At the MACE-MPA-0 (machine-learned potential) level, Ge2SbNbO6 (Amm2, orthorhombic) (remark: without LO-TO splitting) shows a top optical phonon of 745 cm-1. According to PET-OMat-S (machine-learned potential), LiScCoH5 (P4/nmm) (-3% biaxial strain in the (001) plane) (remark: without LO-TO splitting) has a top optical phonon of 1832 cm-1. At the PET-OMat-S (machine-learned potential) level, Au4PbSiP2Bi2 (Amm2, orthorhombic) (remark: without LO-TO splitting) shows a top optical phonon of 359 cm-1. At the MACE-MPA-0 (machine-learned potential) level, CaCdO2 (P4/mmm) (on the lattice of CaCuO2) (remark: without LO-TO splitting) shows a top optical phonon of 962 cm-1. At the PBE level, Al3Co (P4/mmm, tetragonal) (-1.2% uniaxial strain along [100]) (remark: without LO-TO splitting) shows a top optical phonon of 311 cm-1. At the GFN1-xTB (tight binding) level, AuPt7 (Fm-3m, cubic) (remark: without LO-TO splitting) shows a top optical phonon of 158 cm-1. At the PBE level, BiSnCa4 (P4mm, tetragonal) (remark: without LO-TO splitting) shows a top optical phonon of 205 cm-1. According to PBE+D3(BJ), WSSe (R3m, rhombohedral) (at 1 GPa) (remark: without LO-TO splitting) has a top optical phonon of 417 cm-1. Experiment gives WSSe (Janus 2H-type monolayer, P3m1) a highest zone-centre phonon of 423 cm⁻¹ (monolayer, 10 K, Raman). According to MACE-MPA-0 (machine-learned potential), InCuLa2 (P4/mmm, tetragonal) (remark: without LO-TO splitting) has a top optical phonon of 106 cm-1. At the PET-OMat-S (machine-learned potential) level, Ga2InP2As (I-4m2, tetragonal) (remark: without LO-TO splitting) shows a top optical phonon of 335 cm-1. At the r2SCAN+D4 level, Ga3InSe2S2 (P3m1, trigonal) (remark: without LO-TO splitting) shows a top optical phonon of 328 cm-1. At the SevenNet-l3i5 (machine-learned potential) level, PtHgSi (F-43m) (remark: without LO-TO splitting) shows a top optical phonon of 130 cm-1.